{"formula": "(110) cubic cesium sodium iron chloride surface", "case": "14.5 Å thick", "measured": "Cs2NaFeCl6 (Fm-3m): optical gap = 2.48 eV (at 90 K, by optical absorption, on a single crystal)", "xc": "HISS", "calculated band gap [eV]": 3.56}
{"formula": "TiMnCoGe", "sg": "F-43m", "case": "(110) surface, 8.1 Å film", "xc": "rev-vdW-DF2", "largest on-site spin moment [Bohr magnetons]": 2.573}
{"formula": "FeCoAl", "sg": "P3m1", "case": "neutral Fe vacancy (14-fold site), 36-atom cell, from the pure elements", "xc": "PET-OMat-S (machine-learned potential)", "formation energy [eV]": 0.87}
{"formula": "PdCu5Zn6", "sg": "Cmmm", "xc": "PBEsol", "bulk elastic modulus [GPa]": 141}
{"formula": "GaAl3P3Sb", "sg": "R3m", "xc": "B3LYP", "elastic stiffness coefficient c13 [GPa]": 32.76, "elastic stiffness coefficient c33 [GPa]": 151.7, "elastic stiffness coefficient c44 [GPa]": 43.08, "polycrystalline Poisson's ratio ν (Hill average)": 0.228, "theoretical Vickers hardness (Hv, empirical model) [GPa]": 7.186}
{"formula": "Ti2VO6", "sg": "P4_2/mnm", "case": "neutral Ti vacancy defect (Va_Ti), vs. pure elements, 36 atoms/cell", "xc": "LDA", "remark": "doubtful: it includes the strain energy of another functional's geometry", "formation energy [eV]": 7.43}
{"formula": "KAuBr3", "sg": "C2/m", "case": "(100) surface, 21.5 Å film", "xc": "HSE06", "calculated band gap [eV]": 1.15}
{"formula": "Hf2Zr2C3", "sg": "P-1", "case": "O substituting for C (next to 3 Hf and 3 Zr), 1 in 12", "xc": "r2SCAN", "lattice parameter a [Å]": 3.306, "cell length b [Å]": 5.696, "lattice constant c [Å]": 5.714, "average distance from the dopant site to its 6 nearest neighbors [Å]": 2.340, "atomic volume change ΔΩ/Ω0 [%]": -0.699}
{"formula": "Ti2Si", "sg": "I4/mcm", "xc": "r²SCAN+D3(BJ)-ATM", "electronic density of states near the Fermi level (within about 0.4 eV) [states/eV per atom]": 0.546}
{"formula": "(100) InGaSSe surface", "sg": "Pmn2_1", "case": "5.8 Å thick", "xc": "PBEsol", "E_surf [J m-2]": 0.62}
{"formula": "(10-10) Mg3La3Pd2In surface", "sg": "P-62m", "case": "19.6 Å thick", "xc": "r²SCAN+SOC", "electronic density of states near the Fermi level (within about 0.2 eV) [states/eV per atom]": 0.739}
{"formula": "ScTiO", "sg": "P4/nmm", "xc": "SevenNet-l3i5 (machine-learned potential)", "remark": "doubtful: it relaxed to a cell whose proportions differ from the given one's by over 8%", "ΔHf [eV/atom]": -1.88}